At the PET-MAD-S 1.6 (machine-learned potential) level, monoclinic Ru2TiNbO8 (space group P2/m) shows a bulk modulus B_0 of 218 GPa.

At the DFT-PBE level, tetragonal TiCaO2S (space group P4/mmm) shows a bulk modulus B_0 of 119 GPa.

According to SevenNet-0 (machine-learned potential), orthorhombic Ni3Fe5 (space group Cmmm) has a bulk modulus B_0 of 179 GPa.

At the DFT-PBE level, hexagonal WSiC2 (space group P63mc) shows a bulk modulus B_0 of 223 GPa.

According to PET-OMat-S (machine-learned potential), Laves phase Bi2Rb has a bulk modulus B_0 of 31 GPa.

According to MACE-MPA-0 (machine-learned potential), triclinic ZrMgS3 (space group P1) has a bulk modulus B_0 of 19 GPa.

According to MACE-MPA-0 (machine-learned potential), monoclinic Ni8PtRu3 (space group C2/m) has a bulk modulus B_0 of 231 GPa.

According to PET-OMAD-S (machine-learned potential), rhombohedral Sn5C4Ge (space group R3m) (remark: doubtful: it relaxed to a cell whose proportions differ from the given one's by over 8%) has a bulk modulus B_0 of 102 GPa.

According to DFT-PBE, tetragonal Al3RhNi2 (space group P4/mmm) has a bulk modulus B_0 of 170 GPa.

According to DFT-PBEsol, cubic PdPtSi (space group F-43m) has a bulk modulus B_0 of 209 GPa.

At the PET-OMAD-S+D3(BJ) (machine-learned potential) level, trigonal Ga7InSe8 (space group P3m1) shows a bulk modulus B_0 of 38 GPa.

According to EAM (force field), trigonal AgCo (space group P-3m1) has a bulk modulus B_0 of 141 GPa.

According to MACE-MPA-0 (machine-learned potential), tetragonal FeAl3Co4 (space group P4/mmm) has a bulk modulus B_0 of 181 GPa.

According to DFT-PBE, cubic V2CaO6 (space group Fm-3m) has a bulk modulus B_0 of 187 GPa. In experiments on V2CaO6 (C2/m), the bulk modulus is 49.1 GPa (powder, high-pressure synchrotron X-ray diffraction).

According to DFT-PBEsol, tetragonal In2NAs (space group P-4m2) has a bulk modulus B_0 of 83 GPa.

At the MACE-MPA-0 (machine-learned potential) level, tetragonal TaGaBa2O6 (space group P4/mmm) shows a bulk modulus B_0 of 141 GPa.

At the MACE-MPA-0 (machine-learned potential) level, orthorhombic Sn2Cu3Ni3 (space group Amm2) shows a bulk modulus B_0 of 131 GPa.

At the PET-MAD-S 1.6 (machine-learned potential) level, MgCd3Zn2S6 (space group P3m1) shows a bulk modulus B_0 of 63 GPa.

At the PBE+D3(BJ) level, trigonal TaWS4 (space group P-3m1) shows a bulk modulus B_0 of 62 GPa.

According to SevenNet-l3i5 (machine-learned potential), Cu2CdZnO4 (space group P4/mmm) has a bulk modulus B_0 of 159 GPa.

According to PET-OMat-S (machine-learned potential), trigonal AlAg2Co2As (space group P3m1) has a bulk modulus B_0 of 91 GPa.

At the DFT-PBEsol level, tetragonal CdPbS2 (space group P4/mmm) (keeping the SnCdS2 lattice) shows a bulk modulus B_0 of 85 GPa.

At the MACE-MPA-0 (machine-learned potential) level, trigonal Al2Nb8C3N3 (space group P-3m1) shows a bulk modulus B_0 of 227 GPa.

At the DFT-PBE level, orthorhombic ZrAg2BaTe4 (space group Cmm2) shows a bulk modulus B_0 of 18 GPa.